Simulation summary

PBE+D3(BJ) predicts that an atomically thin sheet of ordered AlTe0.5Se0.5 [R3m] (2 layers) has an energy of cleavage of 0.30 J m-2.
PBEsol gives a (001)-oriented film of KI (potassium iodide) (about 10 Å thick, with Rb for the outermost K) an average nearest-neighbour interatomic distance of 3.496 angstrom, a height difference Δz between the highest and lowest atoms of 7.165 angstrom and a substituent–host NN distance in the slab of 3.496 angstrom.
LDA predicts that a (001)-oriented surface of rock salt lead selenide (18.6 Å film) has a VBM depth below vacuum of 4.84 eV.
PBE predicts that a (10-10)-oriented surface of C1 N1 Ti2 [P-3m1] (7.8 Å film) has a surface formation energy of 2.36 J m-2.
LDA gives Br substituting for Te in a sheet of Sc4SSe3Te2 (1 in 4) (remark: doubtful) an E_vac − EF of 5.45 eV.
PBE0+D3(BJ)-ATM predicts that 3R-tungsten disulfide [R3m] has a calculated widest band gap in the vicinity of the Fermi level of 2.244 eV and a calculated E_LUMO − E_HOMO of 2.244 eV. In experiments on it, the optical gap is 2.07 eV (3R).
PBEsol gives Ag5 O6 Pb2 [P-31m] a lattice constant a of 5.913 angstrom and a c lattice constant of 6.428 angstrom. As measured, Ag5 O6 Pb2 (P-31m) has a = 5.932, c = 6.41 Å.
PET-OMat-S (machine-learned potential) gives Al substituting for Sn in SnSi2Ge3 [P3m1] (1 in 4) a substitution energy E_sub of -0.28 eV.
PBE predicts that the (100) surface of CaHgF4 [Cmmm] (10.9 Å film) has an electron affinity χ of 5.99 eV.
PET-MAD-S 1.6 (machine-learned potential) gives a silicon atom occupying an indium lattice site (SiIn) (site 2 of 2) in ordered In0.5Ga0.25Al0.25N [I-4] (1 in 8) a substitution energy E_sub of -2.11 eV.
r2SCAN gives a (110)-oriented surface of ZrSi2-type hafnium disilicide (3.6 Å film) (remark: doubtful: it includes the strain energy of another functional's geometry) a surface formation energy of 2.03 J m-2.
WC predicts that a (001)-oriented surface of MoPt2-type VPt2 (12.6 Å film) has a density of states N(E) averaged over approximately EF ± 0.2 eV of 1.170 states/eV per atom.
revPBE gives BaSb2O6 [P-31m] a heat of formation of -1.78 eV/atom.
r2SCAN gives a selenium atom occupying a phosphorus lattice site (SeP) (next to 6 Os and 3 Zr) in Os1 P1 Zr1 [P31m] (1 in 9) (remark: doubtful: the average over energy may be far from the value at the Fermi level itself, and can even change the other way) a density of states N(E) averaged over approximately EF ± 0.4 eV of 0.424 states/eV per atom.
PBE gives orthorhombic barium disilicide a lattice constant a of 9.089 angstrom, a lattice parameter b of 6.742 angstrom and a c lattice constant of 11.57 angstrom. When it is measured, a = 8.92, b = 6.75, c = 11.57 Å (diffraction, on the paper's own axes).
LDA predicts that InGa2Se3 [Cm] has a calculated bandgap of 0.42 eV.